DFT results

We ran DD-r²SCANH on YAgSn2S4 (space group P2/m, monoclinic) (+1% [001] uniaxial strain) and found that its theoretical smallest direct gap is 1.466 eV.
We ran PBEsol on Cu5Al (space group P-62m, hexagonal) and found that its electronic DOS in a window of about ±0.2 eV centered on the Fermi energy is 0.291 states/eV per atom, its directionally averaged bare plasma frequency is 7.905 eV, its free-carrier plasma energy in the ab plane is 7.482 eV, its free-carrier plasma energy in the c direction is 8.690 eV, its directionally averaged resistivity–mean free path product is 8.072 10⁻¹⁶ Ω m² and its ρλ perpendicular to the c-axis is 8.888 10⁻¹⁶ Ω m².
When Mg3Pd2CuGa3 (space group P-62m, hexagonal) is calculated with PBEsol, the volume is 15.8 Å^3/atom.
We ran r2SCAN on W4Mo (space group Fmmm) (+2.4% uniaxial strain along [010], other dimensions held) and found that its electronic DOS in a window of about ±0.2 eV centered on the Fermi energy is 0.442 states/eV per atom, its strain energy is 13.79 meV atom⁻¹ and its applied uniaxial stress (σ > 0 for tension) is 11.44 GPa.
When CuAl3P2Se2 (space group P-4m2) is calculated with HSE06 (remark: doubtful: it includes the strain energy of another functional's geometry), the E_form is -0.77 eV per atom.
When Ba2Cu2STeSe (space group Cm, monoclinic) is calculated with r2SCAN, the theoretical Eg is 1.22 eV.
We ran LDA on CaGe2Te3 (space group Immm, orthorhombic) and found that its directionally averaged hole effective mass (harmonic mean) is 0.097 m_e.
When InGaTe5 (space group I-4, tetragonal) is calculated with LDA, the bulk modulus B is 25 GPa.
When Nb3Cu2 (space group I4/mmm) (at 4 GPa) is calculated with PBEsol, the lowest zone-center optical phonon frequency (negative if imaginary) is 108.5 cm⁻¹.
When FeIn (space group P6/mmm) is calculated with r2SCAN, the volume is 18.6 Å^3/atom.
We ran PET-MAD-S 1.6 (machine-learned potential) on InGaS2 (space group Ima2) and found that its E_form is -0.67 eV per atom.
When CaAgSb (space group P63mc, hexagonal) is calculated with LDA, the lowest zone-center optical phonon frequency (negative if imaginary) is 75.09 cm⁻¹.
We ran SevenNet-l3i5 (machine-learned potential) on FePd3 (space group I4/mmm, tetragonal) and found that its bulk modulus B is 170 GPa. When FePd3 (atomically ordered cubic (Cu3Au type), Pm-3m) is measured, the bulk modulus is 188 GPa (single crystal, high-pressure single-crystal neutron diffraction).
We ran PET-OMat-S (machine-learned potential) on AuNi7 (space group Fm-3m, cubic) (remark: without LO-TO splitting) and found that its highest Γ-point phonon frequency is 297 cm⁻¹.
We ran MS2 on BeCd4Se5 (space group I-4, tetragonal) (remark: doubtful: it includes the strain energy of another functional's geometry) and found that its E_form is -0.62 eV per atom.
We ran HSE06 on Fe6SnGe (space group P4/mmm) (remark: without LO-TO splitting) and found that its highest Γ-point phonon frequency is 277 cm⁻¹.
We ran HSE06 on Ti2Cu5Pd (space group I4/mmm, tetragonal) and found that its electronic DOS in a window of about ±0.4 eV centered on the Fermi energy is 0.524 states/eV per atom, its spin polarization near EF is 19.91 % and its maximum atom-resolved spin moment is 1.214 Bohr magnetons.
We ran PBEsol on ScPt2Sn (space group P63/mmc) and found that its electronic DOS in a window of about ±0.2 eV centered on the Fermi energy is 0.437 states/eV per atom, its G_Hill is 48.62 GPa, its VRH Young's modulus is 132.5 GPa, its c11 is 253.2 GPa, its c12 is 149.1 GPa and its c13 is 107.4 GPa.
We ran PBEsol on CdSb2 (space group I4122, tetragonal) (-0.75% biaxial strain parallel to (110)) and found that its theoretical Eg is 0.00 eV.
When CdSb2PbO6 (space group R3) is calculated with HSE06 (remark: without LO-TO splitting), the highest Γ-point phonon frequency is 706 cm⁻¹.
We ran r2SCAN on AuLiIn2O4 (space group P-6m2, hexagonal) (pressurized to 4 GPa) (remark: without LO-TO splitting) and found that its highest Γ-point phonon frequency is 917 cm⁻¹.
When Er2PdAg (space group P4/mmm) is calculated with PBEsol, the electronic DOS in a window of about ±0.2 eV centered on the Fermi energy is 3.669 states/eV per atom, the mean carrier speed at the Fermi energy is 0.998 10⁵ m/s, the spin polarization near EF is -82.51 % and the maximum atom-resolved spin moment is 2.504 Bohr magnetons.
We ran RS-DDH on TiSi2C3 (space group P3m1) (+0.5% biaxial strain in the (10-10) plane) and found that its theoretical Eg is 1.72 eV.
We ran BLYP on MgHg2WN4 (space group I-42m, tetragonal) (remark: doubtful: it includes the strain energy of another functional's geometry) and found that its E_form is -0.23 eV per atom.